Task: estimate the PET-MAD-S 1.6 (machine-learned potential) result for MgZnO2 [P-4m2] (-1% uniaxial strain along [001]).
Answer: average volume per atom 11.8 Å^3/atom

Q: What does PBEsol give for InAu2Bi [Pm] (at 4 GPa)?
A: The average volume per atom is 21.4 Å^3/atom.

In the lab, V2O5 (Pmmn) shows a volume of 12.80 Å³/atom (292 K, diffraction).
Q: What does N12 give for B-vanadium(V) oxide?
A: The average volume per atom is 10.2 Å^3/atom.

Task: estimate the HSE06 result for Rh2AlSi2 [P-3m1].
Answer: average volume per atom 14.2 Å^3/atom

Q: What does r2SCAN give for Ir₃Rb₂CsS₆ [Cm, monoclinic] (biaxially strained by +1% in the (001) plane)?
A: The average volume per atom is 22.0 Å^3/atom.

Task: estimate the LDA result for VY₂AsO₈ [I4̄m2, tetragonal].
Answer: average volume per atom 12.8 Å^3/atom

Task: estimate the r2SCAN result for Hg₃BeS₄ [P4̄3m, cubic].
Answer: average volume per atom 22.5 Å^3/atom

Task: estimate the HSE06 result for CuAuCaSi₂ [F222, orthorhombic].
Answer: average volume per atom 17.6 Å^3/atom

Task: estimate the PBEsol result for InAlTe2 [I4/mcm].
Answer: average volume per atom 28.9 Å^3/atom

Task: estimate the PBEsol result for W₂InScO₈ [P3̄m1, trigonal] (under 8 GPa pressure).
Answer: average volume per atom 15.4 Å^3/atom

Q: What does GFN1-xTB (tight binding) give for Pt₂TiS₂Se₄ [P3m1, trigonal] (under 1 GPa pressure) (remark: doubtful: it relaxed to a cell whose proportions differ from the given one's by over 8%)?
A: The average volume per atom is 17.9 Å^3/atom.

Task: estimate the PET-OMat-S (machine-learned potential) result for RuWSiGe₃ [Amm2, orthorhombic].
Answer: average volume per atom 15.1 Å^3/atom